Computed values

crystal; space group; theory; average volume per atom [Å3/atom]; experimental value
V3MoGa2C2; P3m1; DFT (r2SCAN); 12.1; -
La6Ir3As; P2_1/m; DFT (r2SCAN); 29.5; -
MnPd3Pt4; I4/mmm; DFT (r2SCAN); 15.0; -
SrAuP; P6_3/mmc; DFT (r2SCAN); 23.1; -
ScInIrO6; P-31c; DFT (r2SCAN); 11.9; -
TiCoPdCu; P4mm; DFT (r2SCAN); 13.2; -
Rh5Al2As; Pbam; DFT (r2SCAN); 13.7; -
K3BiOs2O9; P-3m1; DFT (r2SCAN); 13.6; -
AmCm(PO4)2; I-4m2; DFT (r2SCAN); 13.0; -
pyrochlore neodymium iridate; -; DFT (r2SCAN); 12.8; -
Ca6AuIn2; P4_2/mnm; DFT (r2SCAN); 31.1; -
SrGa3Cr9O19; P63/mmc; r2SCAN+U; 10.3; -
C10H11BrN3O3Re; P-1; r2SCAN+rVV10; 11.1; -
Sc2NiGa8; P4/mmm; DFT (r2SCAN); 16.3; -
C12H10Cl2NNaO5; P-1; r2SCAN+rVV10; 10.4; -
La4IrAg; F-43m; DFT (r2SCAN); 29.7; -
TaMnSi; Amm2; DFT (r2SCAN); 14.0; -
CaNiNpO6; C2/c; r2SCAN+U; 13.2; -
Sc2Pd5Pt; Pbam; DFT (r2SCAN); 15.7; -
Y2HfP3; P-3m1; DFT (r2SCAN); 20.9; -
BaAu2InSn; I-4m2; DFT (r2SCAN); 26.3; -
La2RhGa8; P4/mmm; DFT (r2SCAN); 20.4; -
CsCoF4; I4/mcm; r2SCAN+U; 17.0; CsCoF4 (I-4c2): volume = 16.69 Å³/atom (diffraction)
MgCdTi2O6; R3; DFT (r2SCAN); 11.0; -